First-principles data

Within HSE06@PBE, the (100) surface of AuRbI3 (No. 12) (17.6 Å thick) is found to have a computed lowest direct bandgap of 1.245 eV. Within HSE, Te-site Sb in a sheet of WTe2 (12.5% Sb-doped, at an in-plane biaxial strain of +1%) (remark: doubtful) is found to have an ionisation energy of 4.88 eV. Within PBEsol+D3(BJ), an ultrathin sheet of 2H-CdI2 (N = 2 layers) is found to have a CBM depth below vacuum of 3.75 eV. Within PBEsol+D3(BJ), Ga2AlSb3 (Imm2) (remark: doubtful: it includes the strain energy of another functional's geometry) is found to have a heat of formation of -0.06 eV/atom. Neutral antisite N on the C sublattice in Ti2CN (No. 166) (32-atom simulation cell, with respect to the elemental phases) was studied in LDA, where its defect formation enthalpy ΔH_f equals -2.64 eV. When GaP (F-43m) is measured, the volume is 20.24 Å³/atom (diffraction). Within SevenNet-l3i5 (machine-learned potential), wurtzite GaP (No. 186) is found to have an atomic volume of 20.9 A^3/atom. Na2PdH4 (I4/mmm) was studied in GGA-PBE, where its ε_∞ (isotropic average) equals 3.535, its directionally averaged long-wavelength refractive index equals 1.880 and its optical birefringence (extraordinary minus ordinary) equals -0.029. A neutral Li interstitial defect in zinc-blende ScN (No. 216) (32-atom cell, N-rich growth conditions) was studied in revTPSS (remark: doubtful: it includes the strain energy of another functional's geometry), where its defect formation enthalpy ΔH_f equals 0.22 eV.